First-principles data

- La3Ti2N3O4 [I-4m2], -1.5% biaxial strain in the (001) plane: PBE0 calculated direct band gap 3.085 eV
- GaSBr, sheet: PBE0@PBE calculated direct band gap 3.173 eV
- hcp iridium, -2% biaxial strain parallel to (0001): PBEsol (remark: doubtful) strain energy per atom 24.39 meV/atom
- Cu3NiAl4 [R3]: PET-OMat-S (machine-learned potential) Voigt–Reuss–Hill shear modulus 23.78 GPa, Hill-averaged Young's modulus 67.06 GPa, elastic stiffness constant C$_{11}$ 150.2 GPa, elastic stiffness constant C$_{12}$ 111.2 GPa, elastic stiffness constant C$_{13}$ 109.5 GPa, elastic stiffness constant C$_{33}$ 158.7 GPa
- MnFe2PdNi8 [P4mm], +1.5% uniaxial strain along [001], other dimensions held: PBE magnetic moment 1.20 Bohr magnetons per atom
- CdZnO2 [Cm], +2% biaxial strain in the (001) plane, other dimensions held: PBEsol strain energy per atom 7.792 meV/atom, direction-averaged in-plane stress σ$_{ip}$ (positive for tension) 4.577 GPa
- YCu2Er [Fm-3m]: PBEsol elastic stiffness constant C$_{12}$ 51.16 GPa, elastic stiffness constant C$_{44}$ 41.08 GPa, maximum local spin moment 2.542 μB, Poisson's ratio (Hill) 0.281, longitudinal acoustic velocity (polycrystalline average) 3.899 km s⁻¹, transverse wave speed c$_T$ in a polycrystalline solid 2.151 km s⁻¹
- monoclinic GeN$_4$Si$_2$ [P2$_1$/m, no. 11]: rSCAN orientationally averaged effective hole mass (harmonic average) 1.121 m0
- trigonal Al$_2$GaN$_3$ [P3m1, no. 156], [11$\bar{2}$0]–[1$\bar{1}$00] shear strain: +3%: HSE06@PBE calculated direct band gap 4.223 eV [experimental value: Al2GaN3 (alloy, P63mc): band gap 4.87 eV (film, optical transmittance and reflectance)]
- trigonal Si$_5$Sn [P3m1, no. 156]: TPSS mean atomic volume 22.5 Å³/atom
- rhombohedral AuSSbSe [R3m, no. 160]: HSE06@PBE calculated E$_g$ 0.72 eV
- trigonal GaSeTeTl [P3m1, no. 156]: PBE0 calculated E$_g$ 0.38 eV